{"formula": "triclinic AgSb2F12", "sg": "P-1, No. 2", "xc": "r2SCAN+rVV10", "formation enthalpy [eV atom⁻¹]": -2.26}
{"formula": "Lu5Y3O12", "sg": "I212121", "xc": "DFT-r2SCAN", "formation enthalpy [eV atom⁻¹]": -3.86}
{"formula": "rhombohedral CsBO2", "sg": "R-3c, No. 167", "lab value": "formation enthalpy -972 kJ/mol (298 K)", "xc": "DFT-r2SCAN", "formation enthalpy [eV atom⁻¹]": -2.43}
{"formula": "tetragonal AlLaSrO4", "sg": "I4mm, No. 107", "xc": "DFT-r2SCAN", "formation enthalpy [eV atom⁻¹]": -3.44}
{"formula": "brownmillerite Fe2Ca2O5", "lab value": "formation enthalpy -2140 kJ/mol (298 K, thermochemical tables)", "xc": "r2SCAN+U", "formation enthalpy [eV atom⁻¹]": -2.45}
{"formula": "tetragonal Al14Ca12O33", "sg": "I-4, No. 82", "lab value": "Al14Ca12O33 (I-43d): formation enthalpy -3.4104 eV/atom (298 K)", "xc": "DFT-r2SCAN", "formation enthalpy [eV atom⁻¹]": -3.30}
{"formula": "BiWO4", "sg": "Cmcm", "xc": "r2SCAN+U", "formation enthalpy [eV atom⁻¹]": -1.86}
{"formula": "cubic AuAg3Te2", "sg": "I4132, No. 214", "xc": "DFT-r2SCAN", "formation enthalpy [eV atom⁻¹]": -0.10}